Computed values

Compound & Symmetry & Case & lab value & Method & Remark & Average volume per atom [Å³ per atom] \\
\hline
NbV4Rh & No. 216 & uniaxial strain ε = -1.5% along [001] & - & DFT-LDA & - & 13.5 \\
KGaSiS4 & No. 82 & I-4 ordered phase, 100% dissimilar pairs & - & r²SCAN & - & 24.9 \\
Sr3V2O8 & C2 & +0.8% biaxial strain in the (001) plane & unstrained Sr3V2O8 (R-3m): volume 14.10 Å³/atom (diffraction) & PET-OMAD-S+D3(BJ) (machine-learned potential) & - & 13.6 \\
C6H10N4O & P-1 & at 1 GPa & C6H10N4O (P-1) at ambient pressure: volume 10.34 Å³/atom (123 K, diffraction) & rVV10 & - & 8.7 \\
Au5In2Sn2 & No. 164 & pressurized to 2 GPa & - & DFT-LDA & doubtful: it relaxed to a cell whose proportions differ from the given one's by over 8% & 20.0 \\
BeCuGaTe3 & No. 9 & - & - & r²SCAN & - & 25.7 \\
SnWS3Se & No. 160 & - & - & rVV10 & - & 21.6 \\
Cs3AlF6 (cesium hexafluoroaluminate) & No. 225 & - & volume 20.26 Å³/atom (diffraction) & HSE & - & 20.3 \\